First-principles data

Within HSE06 hybrid DFT, Sb4S3Se3 (Pm) (+1% uniaxial strain along [010]) is found to have a theoretical band gap E_g of 1.4 eV. Experimentally, Sb4S3Se3 (alloy, Pnma) has a band gap of 1.33 eV (nanostructure, optical absorption).
Within GGA-PBEsol, fluorite-type nickel disilicide is found to have an average DOS within approximately ±0.2 eV of the Fermi level of 0.298 states/eV per atom, a mean Fermi velocity ⟨v_F⟩ of 6.609 10⁵ m/s, a Hill shear modulus of 51.73 GPa, a Hill Young's modulus E_H of 140.0 GPa, an elastic stiffness c11 of 198.9 GPa and an elastic stiffness c12 of 138.8 GPa.
VNiF (R3m) ((0001) plane strained biaxially by -0.75%) was studied in GGA-PBEsol, where its theoretical band gap E_g equals 0.0 eV.
LiAg2AsO4 (I-42m) was studied in GGA-PBE (remark: doubtful), where its average DOS within approximately ±0.2 eV of the Fermi level equals 0.041 states/eV per atom.
SrHfSb2Se2 (P4mm) was studied in PET-OMat-S (machine-learned potential) (remark: without LO-TO splitting), where its highest phonon wavenumber at q = 0 (without LO–TO splitting) equals 175 cm⁻¹.
Within GGA-PBE, CoSe (cobalt(II) selenide) (Fm-3m) (pressurized to 3 GPa) is found to have an elastic stiffness c44 of 17.84 GPa and a Poisson's ratio (Voigt–Reuss–Hill average) of 0.379.
Within DFT-LDA, Co3Ni5Si3Ge (Pm) ([001], [100] shear strain component = +2.25%) is found to have an average DOS within approximately ±0.4 eV of the Fermi level of 0.601 states/eV per atom, a total energy per atom referenced to zero strain of 1.162 meV atom⁻¹ and a shear stress of 1.617 GPa.
TaNbO5 (Pm) (+1% uniaxial strain along [001]) was studied in DFT-LDA, where its m_h* (harmonic average over directions) equals 1.948 m_e, its total energy per atom referenced to zero strain equals 0.585 meV atom⁻¹ and its stress along the uniaxial loading direction (positive for tension) equals 1.505 GPa.